When pyrochlore calcium pyrotantalate (-3% uniaxial strain along [111]) is calculated with PBEsol, the volume is 12.6 Å³ per atom. As measured, unstrained Ca2Ta2O7 (Fd-3m) has a volume of 12.67 Å³/atom (diffraction). We ran BEEF-vdW on tetragonal InGa2PAs2 (I-4m2) and found that its volume is 24.9 Å³ per atom. We ran rVV10 on hexagonal IrAl6Si2 (P-62m) and found that its volume is 16.4 Å³ per atom. When Ga2STe2 (Cm) is calculated with MACE-MPA-0 (machine-learned potential), the volume is 29.9 Å³ per atom. When δ-Al3Ni2 (P-3m1) (-1% uniaxial strain along [11-20]) is calculated with HISS, the volume is 13.3 Å³ per atom. We ran SevenNet-l3i5 (machine-learned potential) on Li5InO4 (P2/m) and found that its volume is 9.5 Å³ per atom. When CaIrAl4Si2 (P4/mmm) is calculated with r2SCAN, the volume is 18.0 Å³ per atom. When orthorhombic Rb2PbAs2 (Ibam) is calculated with r2SCAN, the volume is 38.5 Å³ per atom. We ran r2SCAN on orthorhombic molybdenum diphosphide (Cmc2_1) (+1% biaxial strain in the (100) plane) and found that its volume is 15.0 Å³ per atom. When orthorhombic InAl3P3Sb (Amm2) is calculated with PET-OMat-S (machine-learned potential), the volume is 24.2 Å³ per atom. When orthorhombic MgPbPAs (I2_12_12_1) is calculated with PBEsol, the volume is 27.5 Å³ per atom. We ran r2SCAN on monoclinic Sr4PbTe3Se2 (Cm) and found that its volume is 34.6 Å³ per atom. We ran HSE06 on monoclinic RuFeP4 (P2/m) and found that its volume is 13.3 Å³ per atom. We ran SevenNet-0 (machine-learned potential) on tetragonal La2GaNiB2N2 (P-4m2) and found that its volume is 13.4 Å³ per atom. When trigonal K3LuV2O8 (P-3m1) is calculated with PBEsol, the volume is 15.8 Å³ per atom. In experiments on K3LuV2O8 (P-3m1), the volume is 16.07 Å³/atom (293 K, diffraction). We ran optB86b-vdW on hexagonal BaPtTe (P-6m2) and found that its volume is 28.7 Å³ per atom. We ran N12 on triclinic VTaGe4 (P-1) and found that its volume is 14.9 Å³ per atom. When Mg3Pt2In (P4/mmm) is calculated with SG4, the volume is 17.5 Å³ per atom. When monoclinic Zr2Fe2Ga (C2/m) is calculated with r2SCAN, the volume is 15.9 Å³ per atom. We ran HISS on CoAuCu (P3m1) and found that its volume is 14.6 Å³ per atom. When Sr2HfO4 (Pbam) (-1.5% biaxial strain in the (001) plane) is calculated with PBEsol, the volume is 14.3 Å³ per atom. We ran PBEsol+U on orthorhombic LaScPt2Zn (F222) and found that its volume is 20.3 Å³ per atom. We ran PBEsol on tetragonal Al2TeSe4 (I4/m) (at 1 GPa) and found that its volume is 24.1 Å³ per atom. When La2LuScO6 (P-6m2) is calculated with PBEsol, the volume is 18.9 Å³ per atom. We ran PET-OMAD-S (machine-learned potential) on Cd5SSeTe3 (R3m) (+0.8% uniaxial strain along [0001]) and found that its volume is 31.1 Å³ per atom. When hexagonal Ag5Sn (P-62m) (+1% biaxial strain in the (0001) plane) is calculated with r2SCAN+D3(BJ), the volume is 18.0 Å³ per atom. We ran optPBE-vdW on trigonal Cd2MnI6 (P-31m) and found that its volume is 37.1 Å³ per atom. When triclinic PdAuCuIn (P-1) is calculated with r2SCAN, the volume is 16.0 Å³ per atom. We ran r2SCAN on tetragonal CdZnSnSe4 (I-4) and found that its volume is 27.5 Å³ per atom. We ran rev-vdW-DF2 on orthorhombic HfIrCu (Cmcm) and found that its volume is 16.2 Å³ per atom. We ran vdW-DF-cx on fluorite cadmium difluoride (Fm-3m) and found that its volume is 13.0 Å³ per atom. Experimentally, it has a volume of 13.03 Å³/atom (diffraction). When H4NF-III is calculated with SCAN0, the volume is 5.6 Å³ per atom. Experiment gives H4NF (P63mc) a volume of 10.17 Å³/atom (diffraction).